* NaLiS (#194): PBEsol density 1.964 g/cm3, nearest-neighbor distance averaged over all atoms 2.577 Å, unit-cell parameter a 4.122 Å, c 7.122 Å, average Na-site bond length (12 nearest neighbors) 2.972 Å
* ordered BaZr0.5Ti0.5O3 (#123): PBEsol density 6.204 g/cm3, nearest-neighbor distance averaged over all atoms 2.173 Å, unit-cell parameter a 4.097 Å, c 8.129 Å, avg. 1NN shell distance (Ba site) 2.879 Å
* ordered Ge0.2Si0.8C (#156): PBEsol density 3.820 g/cm3, nearest-neighbor distance averaged over all atoms 1.893 Å, unit-cell parameter a 3.108 Å, c 12.73 Å, average Ge-site bond length (4 nearest neighbors) 1.944 Å
* PtAuSn2 (#164): PBE density 11.77 g/cm3, nearest-neighbor distance averaged over all atoms 2.784 Å, unit-cell parameter a 4.293 Å, c 5.567 Å, average Au-site bond length (8 nearest neighbors) 2.874 Å
* LaBiRu2O6 (#123): PBEsol density 8.846 g/cm3, nearest-neighbor distance averaged over all atoms 2.119 Å, unit-cell parameter a 3.918 Å, c 7.898 Å, average Ru-site bond length (6 nearest neighbors) 1.967 Å
* TiPdSi4 (#166): PBEsol density 4.702 g/cm3, nearest-neighbor distance averaged over all atoms 2.464 Å, unit-cell parameter a 3.696 Å, c 23.88 Å, average Pd-site bond length (8 nearest neighbors) 2.520 Å
* KLuIrO4 (#107): PBEsol density 8.807 g/cm3, nearest-neighbor distance averaged over all atoms 2.058 Å, unit-cell parameter a 3.850 Å, c 11.96 Å, avg. 1NN shell distance (Lu site) 2.074 Å
* Ni2HfSnO6 (#146): PBE density 7.383 g/cm3, nearest-neighbor distance averaged over all atoms 2.055 Å, unit-cell parameter a 5.316 Å, c 14.07 Å, average Sn-site bond length (6 nearest neighbors) 2.123 Å
* ordered GaP0.5As0.5 (#46): PBEsol density 4.772 g/cm3, nearest-neighbor distance averaged over all atoms 2.382 Å, unit-cell parameter a 7.845 Å, lattice parameter b 7.847 Å, c 11.09 Å
* ordered Ga0.8Al0.2N (#119): PBE density 5.412 g/cm3, nearest-neighbor distance averaged over all atoms 1.950 Å, unit-cell parameter a 3.198 Å, c 22.56 Å, average N-site bond length (4 nearest neighbors) 1.957 Å
* YScFe4 (#216), ε_biax = -1.5% in the (001) plane: PBEsol density 7.057 g/cm3, nearest-neighbor distance averaged over all atoms 2.566 Å, shortest center-to-vertex distance in the Fe coordination polyhedron 2.419 Å, longest center-to-vertex distance in the Fe coordination polyhedron 2.477 Å, strain component in the direction normal to (001) 1.577 %
* wurtzite Si0.5Ge0.5: PBE density 3.788 g/cm3, nearest-neighbor distance averaged over all atoms 2.425 Å, unit-cell parameter a 3.953 Å, c 6.524 Å, minimum distance from Si to any other atom 2.425 Å
* ordered Ge1.5Sn1.5N4 (#5): PBEsol density 6.308 g/cm3, nearest-neighbor distance averaged over all atoms 1.889 Å, unit-cell parameter a 9.977 Å, lattice parameter b 7.177 Å, c 6.974 Å, conventional unit cell angle β 133.7 deg
* NbC (#187): PBEsol density 7.685 g/cm3, nearest-neighbor distance averaged over all atoms 2.257 Å, unit-cell parameter a 3.026 Å, c 2.858 Å, minimum distance from Nb to any other atom 2.257 Å; vs lab value: NbC (Fm-3m): density 7.8 g/cm³ (298 K)
* Cs2HfMgBr6 (#164): PBEsol density 4.939 g/cm3, nearest-neighbor distance averaged over all atoms 2.908 Å, unit-cell parameter a 7.881 Å, c 5.926 Å, average Mg-site bond length (8 nearest neighbors) 2.839 Å
* TaHfCN (#25): PBE density 13.46 g/cm3, nearest-neighbor distance averaged over all atoms 2.268 Å, unit-cell parameter a 2.889 Å, lattice parameter b 3.077 Å, c 10.70 Å, average Hf-site bond length (6 nearest neighbors) 2.319 Å
* NaCuMgTe2 (#115): PBEsol density 4.479 g/cm3, nearest-neighbor distance averaged over all atoms 2.807 Å, unit-cell parameter a 4.466 Å, c 6.805 Å, average Mg-site bond length (4 nearest neighbors) 2.807 Å
* KAgNiP2 (#119): PBEsol density 5.251 g/cm3, nearest-neighbor distance averaged over all atoms 2.518 Å, unit-cell parameter a 4.187 Å, c 9.652 Å, average K-site bond length (16 nearest neighbors) 3.181 Å
* ordered Hf0.25Zr0.75O2 (#6): PBEsol density 3.850 g/cm3, nearest-neighbor distance averaged over all atoms 1.987 Å, unit-cell parameter a 6.476 Å, lattice parameter b 3.996 Å, c 9.669 Å, conventional unit cell angle β 90.01 deg
* CaCu5-type YCu5: PBEsol density 7.859 g/cm3, nearest-neighbor distance averaged over all atoms 2.535 Å, unit-cell parameter a 4.969 Å, c 4.018 Å, average Y-site bond length (18 nearest neighbors) 3.086 Å; vs lab value: a = 5.005, c = 4.097 Å (diffraction)
* Pt2NI (#115): r2SCAN density 11.69 g/cm3, nearest-neighbor distance averaged over all atoms 2.230 Å, unit-cell parameter a 3.419 Å
* V2GeSn (P3m1): PBE density 6.225 g/cm3, nearest-neighbor distance averaged over all atoms 2.565 Å, unit-cell parameter a 3.062 Å, c 9.631 Å, avg. 1NN shell distance (V site) 2.497 Å
* Sr3Hg3As2P (#174): PBE density 7.178 g/cm3, nearest-neighbor distance averaged over all atoms 3.079 Å, unit-cell parameter a 7.945 Å, c 4.424 Å, average Sr-site bond length (11 nearest neighbors) 3.423 Å
* BaSrScTaO6 (#131): PBEsol density 6.785 g/cm3, nearest-neighbor distance averaged over all atoms 2.166 Å, unit-cell parameter a 5.743 Å, c 8.116 Å